Relaxed structures from a DFT study of F on O's site in PbZrO3 (Pbam)

They can include metastable forms and reference structures, such as a clean host or a free molecule. Learned potentials proposed many of the starting structures, and made any amorphous part.

A periodic cell (FO47Pb16Zr16, charge -3), relaxed in r2SCAN with forces of up to 0.11 eV/Å left:
80
Lattice="-5.9157 0 8.2202 5.9157 0 8.2202 0 11.8259 0" pbc="T T T"
O -0.072 8.926 1.747
O 0.226 2.792 1.941
Zr 1.431 4.478 2.062
Zr -1.499 7.359 2.091
O -0.046 5.885 2.211
Zr 1.542 10.399 2.187
O -0.087 11.723 2.256
O -1.371 1.715 4.098
O 1.669 4.13 4.107
Pb -1.872 4.454 4.075
Pb 1.835 7.322 4.125
O -1.576 7.793 4.1
O 1.416 10.038 4.131
Pb -1.33 10.325 4.136
Pb 1.068 1.593 4.181
O -2.915 5.822 5.899
O 2.87 6.026 5.855
O -0.061 11.78 5.862
O -0.035 5.899 6.012
O -3.038 0.022 6.132
O 2.801 0.203 6.145
Zr -1.516 7.368 6.131
Zr -1.597 1.425 6.184
Zr 4.396 1.463 6.151
O 0.229 2.785 6.21
Zr 1.407 4.468 6.168
Zr 1.53 10.413 6.187
O -2.789 3.063 6.327
O 3.243 3.195 6.264
O -0.118 8.939 6.408
O 2.914 8.859 6.465
O -3.009 8.858 6.673
Pb 1.726 7.498 8.124
Pb -1.34 10.271 8.06
O -1.144 1.312 8.23
Pb 1.279 1.427 8.236
O 4.749 1.355 8.191
Pb -4.683 1.668 8.242
Pb -1.75 4.436 8.157
O -4.203 4.553 8.214
O 1.745 4.633 8.203
O -1.762 6.913 8.196
O 4.178 6.95 8.215
F -4.562 10.736 8.221
O 1.231 10.774 8.201
Pb 4.173 4.453 8.254
Pb -4.256 7.541 8.318
Pb 4.508 10.243 8.411
O -0.177 8.907 9.481
O 2.951 8.884 9.738
O -3.06 8.838 9.953
O 3.152 3.093 10.112
O -2.712 3.153 10.105
O 2.832 0.088 10.24
O 0.284 2.708 10.175
Zr -1.385 7.375 10.191
O -3.095 0.155 10.257
Zr 4.333 1.435 10.251
Zr -1.544 1.477 10.271
Zr 1.402 4.456 10.265
O -0.171 5.728 10.264
Zr 1.408 10.272 10.29
O 2.991 5.845 10.508
O -3.07 6.021 10.555
O -0.076 11.705 10.668
Pb 1.18 1.545 12.303
O -1.314 1.854 12.323
O 1.626 4.087 12.316
O -1.644 7.607 12.313
Pb 1.05 7.971 12.284
O 2.174 10.175 12.297
Pb -1.209 10.297 12.318
Pb -1.789 4.393 12.412
O -0.068 11.699 14.014
Zr 1.439 10.246 14.246
O -0.184 5.727 14.35
Zr 1.417 4.485 14.354
Zr -1.335 7.428 14.433
O 0.272 2.742 14.484
O -0.103 8.938 15.197

A periodic cell (FO47Pb16Zr16, charge -3), relaxed in r2SCAN with forces of up to 0.12 eV/Å left:
80
Lattice="-5.9157 0 8.2202 5.9157 0 8.2202 0 11.8259 0" pbc="T T T"
O -0.086 8.953 1.647
O 0 2.915 2.045
Zr 1.402 4.361 2.045
O 0.138 6.003 2.032
Zr -1.497 1.465 2.086
Zr -1.434 7.364 2.093
Zr 1.499 10.294 2.117
O -0.208 11.716 2.406
O -1.846 1.632 4.142
O 1.711 4.079 4.108
Pb 1.797 7.382 4.117
O -1.2 7.616 4.088
O 1.297 10.08 4.127
Pb -1.835 4.432 4.196
Pb -1.255 10.307 4.193
Pb 1.424 1.513 4.352
O 3.002 5.848 5.825
O -2.93 5.92 5.76
O -3.099 8.732 5.848
O -0.176 11.722 5.904
O 0.144 2.804 6.091
O 0.017 5.918 6.122
Zr -1.453 7.373 6.144
O 2.65 0.236 6.159
Zr -1.541 1.446 6.233
Zr 1.415 4.435 6.19
Zr 4.479 7.364 6.229
Zr 1.534 10.31 6.201
O 2.725 8.666 6.294
O -2.747 3.174 6.375
O -3.158 0.131 6.456
O 3.04 3.074 6.468
O -0.159 8.991 6.464
F -3.814 9.797 8.141
Pb -4.594 1.014 8.203
O 4.515 1.334 8.2
Pb 4.137 4.255 8.227
O -4.145 4.755 8.214
O 1.725 4.809 8.239
O 4.067 7.038 8.241
O -1.845 7.203 8.21
Pb -1.162 10.322 8.221
Pb 4.887 10.49 8.235
O -1.184 1.336 8.254
Pb 1.538 1.3 8.281
Pb -1.788 4.298 8.262
Pb 1.717 7.375 8.306
O 1.225 10.673 8.271
Pb -4.324 7.341 8.392
O -2.805 3.112 10.011
O 3.051 3.1 10.002
O -0.186 8.968 9.969
O -3.171 0.078 10.056
O 2.657 0.303 10.146
Zr -1.546 1.441 10.292
O 0.057 2.884 10.277
Zr 1.403 4.395 10.304
Zr -1.454 7.347 10.267
O -3.219 8.603 10.342
O 2.77 8.739 10.29
O 0.056 5.968 10.356
Zr 1.482 10.32 10.428
O -2.913 5.849 10.606
O -0.122 11.785 10.638
O 3.006 5.913 10.66
Pb 1.566 1.329 12.222
O -1.936 1.796 12.321
O 1.702 4.165 12.348
Pb -1.813 4.399 12.308
Pb -1.074 10.17 12.324
O 2.19 10.859 12.329
Pb 1.593 7.289 12.415
O -1.492 7.614 12.365
O -0.102 11.816 13.991
Zr 1.499 10.289 14.2
Zr -1.498 1.474 14.334
O 0.102 5.997 14.293
O -0.022 2.955 14.406
Zr 1.393 4.378 14.408
O -0.117 8.949 14.76

A periodic cell (FO47Pb16Zr16, charge +1), relaxed in HSE06:
80
Lattice="-5.9157 0 8.2202 5.9157 0 8.2202 0 11.8259 0" pbc="T T T"
O -0.121 8.996 1.707
O 0.174 2.876 1.807
Zr 1.43 4.464 2.06
Zr -1.381 7.387 2.065
O 0.028 5.939 2.223
Zr 1.506 10.34 2.187
O 0.044 0.026 2.369
Pb -1.827 4.399 4.025
Pb 1.107 1.473 4.141
O -1.311 1.808 4.113
O 1.642 4.142 4.114
Pb 1.84 7.29 4.091
O -1.629 7.765 4.095
O 1.39 10.003 4.142
Pb -1.218 10.359 4.297
O 0.025 0.025 5.788
O -2.93 5.921 5.8
O 2.96 5.959 5.833
O 0.031 5.943 6.035
O -2.875 11.732 5.997
O 2.947 0.018 6.051
Zr 4.377 1.442 6.162
Zr -1.558 1.466 6.166
Zr 1.407 4.451 6.168
Zr -1.403 7.371 6.163
Zr 1.548 10.373 6.193
O 3.162 3.11 6.329
O -0.219 9.064 6.319
O 0.169 2.835 6.387
O -2.8 3.059 6.409
O -3.146 8.745 6.383
O 2.863 8.831 6.532
O -1.184 1.152 8.221
O 4.692 1.254 8.221
Pb 1.164 1.56 8.215
Pb -4.791 1.663 8.213
Pb 4.15 4.322 8.215
Pb -1.787 4.372 8.215
O -4.129 4.745 8.22
O 1.782 4.692 8.22
O -1.729 7.122 8.22
O 4.182 7.061 8.22
Pb 1.847 7.408 8.222
Pb -4.135 7.496 8.222
Pb 4.523 10.144 8.218
Pb -1.233 10.288 8.223
F -4.527 10.652 8.22
O 1.146 10.676 8.22
O 2.87 8.84 9.906
O -2.785 3.074 10.042
O 0.184 2.822 10.063
O 3.174 3.122 10.116
O -3.136 8.756 10.051
O -0.21 9.055 10.12
Zr 1.547 10.371 10.247
Zr 4.377 1.441 10.275
Zr -1.56 1.463 10.272
Zr 1.406 4.455 10.271
Zr -1.405 7.373 10.279
O 2.932 0.032 10.39
O 0.014 5.928 10.406
O -2.889 11.744 10.445
O -2.941 5.93 10.644
O 2.951 5.966 10.606
O 0.015 0.017 10.651
Pb -1.217 10.359 12.152
Pb 1.11 1.477 12.276
O -1.31 1.805 12.327
O 1.644 4.14 12.325
O -1.628 7.767 12.346
O 1.389 10.005 12.299
Pb -1.831 4.396 12.39
Pb 1.841 7.295 12.368
O 0.051 0.03 14.078
O 0.042 5.951 14.219
Zr 1.507 10.344 14.254
Zr 1.433 4.462 14.376
Zr -1.379 7.384 14.376
O 0.164 2.885 14.64
O -0.127 9.002 14.73

A periodic cell (FO47Pb16Zr16, net moment 1 μB), relaxed in HSE06:
80
Lattice="-5.9157 0 8.2202 5.9157 0 8.2202 0 11.8259 0" pbc="T T T"
O -0.135 9.011 1.741
O 0.149 2.891 1.786
Zr -1.385 7.414 2.035
Zr 1.417 4.478 2.057
O 0.015 5.944 2.147
Zr 1.497 10.346 2.175
O 0.082 0.073 2.343
Pb -1.835 4.501 4.034
Pb 1.105 1.472 4.141
O -1.299 1.806 4.127
O 1.613 4.128 4.103
O -1.579 7.695 4.087
O 1.351 10.048 4.14
Pb 1.85 7.426 4.186
Pb -1.193 10.341 4.355
O 0.057 0.033 5.82
O -2.876 5.848 5.826
O 3.009 5.878 5.81
O -2.849 11.711 5.975
O 2.995 11.81 6.041
Zr 4.372 1.475 6.142
O 0.077 5.992 6.065
Zr -1.564 1.468 6.17
Zr 1.409 4.461 6.155
Zr -1.424 7.369 6.15
O -3.175 8.688 6.242
Zr 1.589 10.369 6.209
O 3.111 3.08 6.34
O 2.699 8.649 6.274
O -0.258 9.087 6.28
O 0.146 2.859 6.42
O -2.848 3.007 6.465
O -1.192 1.13 8.22
O 4.604 1.317 8.222
Pb -4.833 1.6 8.206
Pb 1.15 1.588 8.216
Pb -1.823 4.348 8.213
Pb 4.145 4.32 8.214
O 1.777 4.741 8.22
O -4.13 4.804 8.22
O 4.096 7.085 8.22
O -1.754 7.214 8.22
Pb 1.785 7.391 8.22
Pb -4.135 7.504 8.221
Pb -1.229 10.294 8.22
F -4.077 10.405 8.22
Pb 4.685 10.403 8.221
O 1.147 10.59 8.22
O 0.156 2.849 10.026
O -2.834 3.02 9.982
O 3.121 3.091 10.105
O -3.169 8.694 10.195
O 2.705 8.655 10.174
O -0.254 9.083 10.163
Zr 1.589 10.37 10.229
Zr -1.565 1.466 10.269
Zr 4.37 1.477 10.296
Zr 1.408 4.462 10.283
Zr -1.426 7.369 10.289
O 2.977 0 10.41
O 0.064 5.981 10.38
O -2.863 11.721 10.463
O 0.05 0.03 10.617
O -2.885 5.856 10.62
O 3 5.884 10.628
Pb -1.194 10.33 12.082
Pb 1.11 1.467 12.279
O -1.301 1.801 12.314
O 1.614 4.128 12.336
Pb 1.853 7.431 12.258
O 1.342 10.056 12.302
Pb -1.838 4.497 12.389
O -1.583 7.704 12.355
O 0.102 0.093 14.116
O 0.026 5.956 14.291
Zr 1.496 10.348 14.267
Zr 1.417 4.482 14.378
Zr -1.386 7.414 14.405
O 0.136 2.908 14.668
O -0.142 9.018 14.693

A periodic cell (FO47Pb16Zr16, charge -1), relaxed in HSE06 with forces of up to 0.16 eV/Å left:
80
Lattice="-5.9157 0 8.2202 5.9157 0 8.2202 0 11.8259 0" pbc="T T T"
O -0.094 8.976 1.712
O 0.157 2.826 1.992
Zr 1.402 4.418 2.04
Zr -1.395 7.396 2.036
O 0.059 5.954 2.068
Zr 1.494 10.327 2.084
O -0.079 11.816 2.462
Pb 1.057 1.531 4.122
O 1.652 4.146 4.106
Pb -1.849 4.52 4.123
Pb 1.836 7.467 4.078
O -1.427 7.644 4.072
O 1.252 10.062 4.11
O -1.4 1.792 4.153
Pb -1.132 10.389 4.224
O -2.91 5.905 5.812
O 3.023 5.888 5.831
O -0.059 11.814 5.866
O 2.894 0.065 5.977
O -3.15 8.691 6.025
Zr 4.34 1.497 6.126
O 0.03 5.949 6.116
Zr -1.413 7.402 6.143
O -3.045 0.032 6.159
Zr -1.593 1.477 6.184
Zr 1.426 4.487 6.151
O 2.756 8.709 6.241
Zr 1.585 10.378 6.178
O 0.184 2.848 6.366
O -2.77 3.13 6.39
O 3.099 3.095 6.399
O -0.185 9.039 6.367
Pb -4.802 1.199 8.212
O -1.189 1.265 8.221
O 4.63 1.333 8.222
Pb 1.169 1.619 8.211
Pb 4.132 4.337 8.21
Pb -1.786 4.362 8.213
O -4.111 4.796 8.218
O 1.789 4.769 8.22
O 4.078 7.075 8.22
Pb -4.192 7.344 8.193
O -1.813 7.26 8.22
Pb 1.791 7.439 8.217
F -3.752 9.894 8.223
Pb -1.114 10.291 8.217
Pb 4.881 10.484 8.225
O 1.253 10.621 8.222
O 0.193 2.841 10.081
O -2.758 3.139 10.053
O 3.115 3.11 10.052
O -0.186 9.04 10.085
O 2.765 8.719 10.2
O -3.059 0.045 10.282
Zr -1.594 1.477 10.254
Zr 4.337 1.499 10.311
Zr 1.423 4.489 10.284
O 0.018 5.941 10.329
Zr -1.42 7.402 10.291
Zr 1.585 10.375 10.262
O -3.135 8.71 10.431
O 2.882 0.077 10.472
O -2.918 5.908 10.63
O 3.009 5.901 10.618
O -0.062 11.816 10.585
Pb -1.131 10.374 12.209
Pb 1.057 1.52 12.296
O -1.405 1.791 12.287
O 1.652 4.152 12.33
Pb -1.848 4.515 12.298
O 1.253 10.068 12.335
Pb 1.833 7.455 12.362
O -1.432 7.645 12.37
O -0.06 0.009 13.999
Zr 1.402 4.415 14.392
O 0.082 5.979 14.375
Zr -1.397 7.395 14.404
Zr 1.495 10.327 14.357
O 0.13 2.857 14.454
O -0.101 8.985 14.729

A periodic cell (FO47Pb16Zr16, charge -2, net moment 1 μB), relaxed in HSE06:
80
Lattice="-5.9157 0 8.2202 5.9157 0 8.2202 0 11.8259 0" pbc="T T T"
O 0.172 2.873 1.953
Zr -1.465 7.377 2.047
Zr 1.401 4.519 2.069
O -0.037 5.932 2.169
O -0.215 9.005 2.229
O 0.099 0.083 2.306
Pb 1.137 1.476 3.991
Pb -1.861 4.387 4.023
O -1.276 1.806 4.103
O 1.637 4.145 4.104
O -1.769 7.693 4.133
O 1.49 10.087 4.098
Pb -1.18 10.175 4.163
Pb 1.737 7.534 4.283
O 2.988 5.869 5.805
O 0.11 0.07 5.89
O -2.892 11.79 5.853
O -2.864 5.802 6
O 0.085 6.015 6.011
Zr -1.541 1.403 6.131
O -0.238 9.059 6.107
O 3.021 11.794 6.062
Zr 4.374 1.444 6.181
Zr 1.398 4.466 6.155
Zr -1.48 7.326 6.18
Zr -4.376 10.393 6.166
Zr 1.56 10.416 6.172
O 3.123 3.097 6.298
O 2.64 8.61 6.253
O -2.826 2.98 6.383
O 0.12 2.923 6.466
O -3.162 8.757 6.466
O -1.233 1.216 8.22
O 4.656 1.476 8.221
Pb 1.07 1.591 8.219
Pb -4.741 1.836 8.214
Pb -1.862 4.206 8.212
Pb 4.113 4.335 8.216
O -4.293 4.393 8.219
O 1.77 4.733 8.22
O 4.046 6.967 8.22
O -1.325 7.474 8.221
Pb 1.692 7.462 8.222
Pb -4.404 7.723 8.223
Pb -1.212 10.032 8.222
Pb 5.021 9.997 8.219
O 1.21 10.373 8.22
F -3.71 11.044 8.221
O 0.123 2.919 9.975
O -3.154 8.765 9.971
O -2.819 2.989 10.058
O 3.13 3.103 10.144
O 2.646 8.615 10.191
Zr -1.541 1.407 10.308
Zr 4.374 1.442 10.258
Zr 1.397 4.466 10.283
Zr -1.48 7.327 10.261
O -0.233 9.057 10.333
Zr -4.374 10.394 10.278
Zr 1.559 10.416 10.27
O -2.872 5.81 10.444
O 0.078 6.009 10.432
O 3.013 11.8 10.381
O 0.108 0.072 10.55
O 2.98 5.876 10.633
O -2.9 11.8 10.587
Pb 1.739 7.534 12.156
O -1.275 1.805 12.338
O 1.637 4.144 12.335
O -1.77 7.696 12.309
O 1.484 10.092 12.344
Pb -1.182 10.171 12.278
Pb 1.139 1.467 12.443
Pb -1.861 4.388 12.404
O 0.108 0.093 14.141
O -0.226 9.015 14.209
O -0.028 5.944 14.271
Zr 1.4 4.521 14.366
Zr -1.467 7.377 14.394
O 0.162 2.884 14.493

A periodic cell (FO47Pb16Zr16, charge -3), relaxed in HSE06:
80
Lattice="-5.9157 0 8.2202 5.9157 0 8.2202 0 11.8259 0" pbc="T T T"
O 0.174 2.886 1.961
Zr 1.406 4.524 2.065
O -0.015 5.974 2.056
O -0.202 9.054 2.325
O 0.109 0.109 2.36
Pb 1.132 1.468 3.995
Pb -1.867 4.41 4
O -1.287 1.813 4.107
O 1.624 4.178 4.096
O -1.753 7.692 4.105
Pb -1.228 10.139 4.149
O 1.577 10.105 4.108
Pb 1.773 7.538 4.301
O 2.992 5.873 5.79
O -2.924 -0.001 5.879
O 0.114 0.088 5.911
O -2.843 5.798 5.975
O 0.092 6.029 6.035
Zr -1.551 1.409 6.122
O -0.232 9.069 6.086
O 3.013 11.804 6.088
Zr 4.38 1.432 6.181
Zr 1.399 4.469 6.153
Zr -1.482 7.34 6.163
Zr -4.386 10.38 6.157
Zr 1.552 10.421 6.166
O 3.119 3.096 6.265
Zr 4.45 7.413 6.285
O 2.632 8.602 6.275
O -2.825 2.998 6.382
O -3.148 8.765 6.428
O 0.113 2.929 6.453
O -1.242 1.254 8.22
O 4.662 1.497 8.221
Pb 1.053 1.611 8.219
Pb -4.741 1.843 8.216
Pb -1.844 4.185 8.214
Pb 4.113 4.334 8.219
O -4.275 4.361 8.219
O 1.738 4.675 8.22
O 3.854 6.746 8.219
Pb 1.611 7.421 8.221
O -1.296 7.52 8.221
Pb -4.388 7.593 8.222
Pb 5.128 9.797 8.221
Pb -1.213 10.017 8.222
O 1.203 10.381 8.22
F -3.733 10.998 8.221
O 0.114 2.927 9.986
O -3.141 8.772 10.009
O -2.821 3.003 10.059
O 3.123 3.099 10.178
Zr 4.45 7.411 10.155
O 2.636 8.606 10.168
Zr -1.551 1.412 10.317
Zr 4.38 1.429 10.257
Zr 1.397 4.469 10.286
Zr -1.483 7.342 10.279
Zr -4.384 10.382 10.286
Zr 1.55 10.421 10.274
O 0.087 6.026 10.408
O -0.23 9.069 10.352
O 3.009 11.806 10.355
O 0.114 0.091 10.528
O -2.848 5.804 10.467
O -2.926 0.003 10.561
O 2.987 5.877 10.647
Pb 1.776 7.538 12.139
O -1.285 1.812 12.334
O 1.625 4.178 12.343
O -1.753 7.694 12.336
Pb -1.23 10.141 12.291
O 1.569 10.111 12.333
Pb 1.136 1.46 12.443
Pb -1.867 4.413 12.43
O 0.113 0.114 14.087
O -0.211 9.062 14.118
Zr 1.404 4.526 14.372
O -0.01 5.981 14.383
O 0.169 2.893 14.482

A periodic cell (FO47Pb16Zr16, net moment 1 μB), relaxed in HSE06:
80
Lattice="-5.9157 0 8.2202 5.9157 0 8.2202 0 11.8259 0" pbc="T T T"
O -0.091 8.957 1.727
O 0.23 2.816 1.937
Zr 1.428 4.444 2.042
Zr -1.375 7.369 2.064
O -0.015 5.885 2.224
Zr 1.572 10.351 2.216
O -0.049 11.779 2.344
Pb 1.081 1.51 4.036
Pb -1.817 4.333 4.012
O -1.354 1.776 4.111
O 1.656 4.142 4.117
O -1.634 7.799 4.095
O 1.273 10.002 4.149
Pb 1.826 7.245 4.158
Pb -1.255 10.325 4.227
O -2.946 5.948 5.795
O 2.964 5.959 5.844
O 0.031 0.047 5.856
O 0.049 5.957 6.01
Zr 4.372 1.438 6.149
O 2.991 11.801 6.052
Zr -1.549 1.444 6.166
Zr 1.409 4.435 6.167
Zr -1.409 7.363 6.177
Zr 1.53 10.387 6.187
O -2.865 11.728 6.159
O 3.134 3.085 6.338
O 0.139 2.875 6.37
O -2.811 3.052 6.385
O -0.223 9.046 6.369
O -3.118 8.776 6.472
O 2.851 8.815 6.493
Pb -4.772 1.549 8.051
Pb -1.281 10.284 8.144
O -1.175 1.218 8.232
O 4.675 1.38 8.22
Pb 1.172 1.512 8.2
Pb 4.163 4.282 8.172
Pb -1.779 4.354 8.19
O -4.131 4.68 8.222
O 1.782 4.687 8.223
O 4.185 7.05 8.224
O -1.685 7.071 8.222
Pb 1.853 7.447 8.215
Pb -4.178 7.552 8.194
O 1.148 10.672 8.207
Pb 4.562 10.145 8.301
F -4.541 10.622 8.251
O 2.917 8.886 9.847
O -3.106 8.785 9.942
O 0.254 2.783 10.115
O -2.684 3.172 10.121
O 3.22 3.178 10.142
O -0.143 8.986 10.189
O 2.856 0.117 10.271
O -3.108 0.158 10.284
Zr -1.575 1.447 10.26
Zr 4.379 1.432 10.252
Zr 1.418 4.461 10.263
Zr -1.42 7.359 10.261
Zr 1.511 10.376 10.259
O -0.04 5.867 10.425
O 2.906 6.021 10.623
O -0.046 11.801 10.619
O -2.975 5.96 10.67
Pb 1.097 1.496 12.197
Pb -1.365 10.227 12.165
O -1.306 1.756 12.328
O 1.661 4.127 12.319
Pb -1.823 4.383 12.303
O 1.784 10.101 12.293
Pb 1.851 7.308 12.36
O -1.645 7.766 12.352
O 0.043 5.954 14.211
Zr 1.468 10.351 14.226
O 0.165 0.151 14.309
Zr 1.429 4.462 14.37
Zr -1.374 7.378 14.389
O 0.129 2.933 14.586
O -0.069 8.943 14.82

A periodic cell (FO47Pb16Zr16, charge +1), relaxed in DD-RSH-CAM:
80
Lattice="-5.9157 0 8.2202 5.9157 0 8.2202 0 11.8259 0" pbc="T T T"
O -0.102 8.966 1.745
O 0.161 2.905 1.85
O 0.009 0.032 2.081
Zr 1.436 4.455 2.058
Zr -1.35 7.345 2.066
O 0.024 5.918 2.202
Zr 1.477 10.363 2.182
Pb -1.808 4.229 3.966
O -1.305 1.767 4.11
O 1.689 4.221 4.109
Pb 1.897 7.276 4.089
O -1.626 7.745 4.1
O 1.292 10.116 4.142
Pb 1.096 1.552 4.324
Pb -1.207 10.208 4.401
O -0.01 0.045 5.89
O -2.978 6.013 5.915
O 2.94 6.009 5.904
O -2.926 11.765 6.048
O 2.87 0.088 6.093
Zr 4.393 1.38 6.147
O 0.043 5.937 6.074
Zr -1.604 1.413 6.166
O 0.252 2.801 6.241
O 3.208 3.149 6.194
Zr 1.434 4.481 6.176
Zr -1.396 7.308 6.158
Zr 1.549 10.387 6.202
O -2.76 3.091 6.346
O -3.113 8.824 6.341
O -0.239 9.073 6.251
O 2.852 8.858 6.479
O -1.228 1.421 8.22
Pb -4.863 1.629 8.205
Pb 1.111 1.573 8.21
O 4.551 1.585 8.221
Pb 4.197 4.094 8.215
Pb -1.829 4.202 8.218
O 1.759 4.481 8.219
O -4.115 4.623 8.22
O 4.229 7.274 8.221
O -1.651 7.365 8.22
Pb 1.928 7.473 8.219
Pb -4.061 7.554 8.216
Pb 4.58 10.009 8.207
Pb -1.253 10.089 8.221
F -4.465 10.51 8.223
O 1.139 10.561 8.22
O 2.848 8.856 9.968
O -2.751 3.099 10.103
O -3.105 8.828 10.106
O 0.26 2.796 10.202
O 3.21 3.153 10.249
O -0.236 9.072 10.19
Zr 1.55 10.387 10.238
Zr -1.605 1.41 10.272
Zr 4.394 1.382 10.289
Zr 1.436 4.486 10.261
Zr -1.398 7.308 10.283
O 2.86 0.099 10.352
O 0.038 5.933 10.364
O -2.932 11.77 10.397
O -0.016 0.041 10.545
O -2.982 6.017 10.528
O 2.938 6.01 10.54
Pb -1.212 10.204 12.032
Pb 1.111 1.557 12.083
O -1.302 1.761 12.331
O 1.687 4.218 12.331
O -1.623 7.745 12.342
O 1.289 10.123 12.3
Pb 1.9 7.282 12.351
Pb -1.811 4.221 12.462
O 0.029 5.92 14.243
Zr 1.478 10.367 14.258
O 0.011 0.031 14.401
Zr 1.439 4.456 14.379
Zr -1.352 7.339 14.372
O 0.157 2.909 14.602
O -0.103 8.966 14.698

A periodic cell (FO47Pb16Zr16, net moment 1 μB), relaxed in DD-RSH-CAM with forces of up to 0.13 eV/Å left:
80
Lattice="-5.9157 0 8.2202 5.9157 0 8.2202 0 11.8259 0" pbc="T T T"
O -0.138 9.013 1.749
O 0.168 2.884 1.853
Zr -1.37 7.391 2.036
Zr 1.411 4.492 2.055
O 0.022 5.949 2.128
Zr 1.489 10.37 2.176
O 0.083 0.086 2.318
Pb -1.883 4.443 4.012
Pb 1.068 1.535 4.146
O -1.288 1.771 4.131
O 1.649 4.159 4.105
O -1.597 7.674 4.087
O 1.326 10.063 4.14
Pb 1.88 7.493 4.196
Pb -1.173 10.281 4.41
O 0.039 0.011 5.866
O -2.888 5.862 5.896
O 3.005 5.886 5.852
O -2.878 11.727 6.006
Zr 4.379 1.46 6.136
O 0.065 5.978 6.091
Zr -1.428 7.328 6.145
O 2.994 11.818 6.096
Zr -1.576 1.442 6.171
Zr 1.406 4.487 6.161
O -3.175 8.709 6.208
O 2.699 8.666 6.246
Zr 1.591 10.399 6.201
O 3.148 3.097 6.284
O -0.267 9.069 6.255
O 0.183 2.84 6.361
O -2.817 3.018 6.416
O -1.199 1.257 8.221
O 4.621 1.439 8.222
Pb -4.852 1.646 8.207
Pb 1.11 1.676 8.218
Pb 4.117 4.228 8.214
Pb -1.866 4.262 8.215
O 1.767 4.597 8.22
O -4.153 4.679 8.22
O 4.11 7.165 8.22
O -1.736 7.353 8.221
Pb 1.838 7.499 8.219
Pb -4.092 7.571 8.219
Pb -1.197 10.19 8.219
F -4.118 10.336 8.22
Pb 4.68 10.342 8.22
O 1.162 10.448 8.22
O -2.807 3.027 10.032
O 0.19 2.835 10.086
O 3.153 3.102 10.162
O -3.172 8.712 10.229
O 2.703 8.67 10.2
O -0.265 9.068 10.187
Zr 1.591 10.398 10.238
Zr -1.578 1.44 10.267
Zr 4.379 1.46 10.302
Zr 1.405 4.489 10.277
Zr -1.431 7.329 10.294
O 2.984 0 10.351
O 0.056 5.971 10.351
O -2.888 11.735 10.432
O 0.037 0.012 10.572
O -2.892 5.865 10.552
O 3 5.889 10.586
Pb -1.173 10.271 12.031
Pb 1.881 7.495 12.249
Pb 1.071 1.531 12.27
O -1.289 1.768 12.31
O 1.649 4.161 12.334
O 1.319 10.069 12.301
Pb -1.886 4.44 12.409
O -1.599 7.682 12.354
O 0.096 0.1 14.14
O 0.029 5.957 14.313
Zr 1.489 10.373 14.265
Zr 1.412 4.495 14.38
Zr -1.37 7.39 14.404
O 0.16 2.895 14.601
O -0.142 9.018 14.687

A periodic cell (FO47Pb16Zr16, charge -1), relaxed in DD-RSH-CAM:
80
Lattice="-5.9157 0 8.2202 5.9157 0 8.2202 0 11.8259 0" pbc="T T T"
O -0.104 8.989 1.74
Zr 1.394 4.441 2.039
Zr -1.375 7.378 2.028
O 0.149 2.857 2.073
O 0.058 5.963 2.065
Zr 1.501 10.324 2.095
O -0.042 0.019 2.445
Pb 1.032 1.606 4.09
O 1.681 4.188 4.107
Pb -1.884 4.476 4.117
Pb 1.905 7.514 4.093
O -1.534 7.611 4.065
O 1.264 10.086 4.118
O -1.389 1.753 4.16
Pb -1.092 10.375 4.266
O -2.913 5.909 5.878
O 3.029 5.876 5.904
O -0.06 11.802 5.909
O 2.92 0.051 6.031
O -3.158 8.689 6.038
Zr 4.346 1.488 6.126
O 0.025 5.944 6.105
Zr -1.4 7.367 6.133
O -3.027 0.009 6.186
Zr -1.602 1.453 6.182
Zr 1.422 4.51 6.151
O 2.741 8.714 6.25
Zr 1.594 10.409 6.177
O 0.191 2.853 6.322
O -0.211 9.039 6.3
O -2.778 3.117 6.351
O 3.116 3.088 6.36
Pb -4.821 1.161 8.205
O -1.206 1.406 8.221
O 4.652 1.383 8.224
Pb 1.126 1.737 8.212
Pb -1.835 4.254 8.212
Pb 4.074 4.286 8.211
O 1.749 4.604 8.221
O -4.129 4.738 8.219
O 4.095 7.156 8.222
Pb -4.128 7.361 8.163
O -1.776 7.383 8.219
Pb 1.849 7.578 8.217
F -3.797 9.882 8.224
Pb -1.115 10.179 8.21
Pb 4.864 10.434 8.226
O 1.246 10.464 8.222
O 0.196 2.85 10.128
O -2.768 3.124 10.094
O 3.127 3.1 10.095
O 2.745 8.719 10.191
O -0.217 9.046 10.153
O -3.036 0.019 10.26
Zr -1.603 1.454 10.256
Zr 4.344 1.491 10.313
Zr 1.416 4.514 10.285
O 0.016 5.944 10.337
Zr -1.414 7.369 10.299
Zr 1.595 10.407 10.261
O 2.915 0.058 10.418
O -3.139 8.712 10.428
O 3.018 5.885 10.547
O -0.058 11.808 10.543
O -2.914 5.907 10.576
Pb -1.099 10.348 12.145
Pb 1.027 1.594 12.326
O -1.391 1.751 12.283
O 1.679 4.195 12.332
Pb -1.882 4.472 12.299
Pb 1.906 7.502 12.34
O 1.264 10.091 12.326
O -1.53 7.613 12.378
O -0.023 0.041 14.031
Zr 1.499 10.325 14.342
O 0.126 2.88 14.374
Zr 1.393 4.434 14.394
O 0.078 5.984 14.388
Zr -1.379 7.377 14.41
O -0.105 8.992 14.712
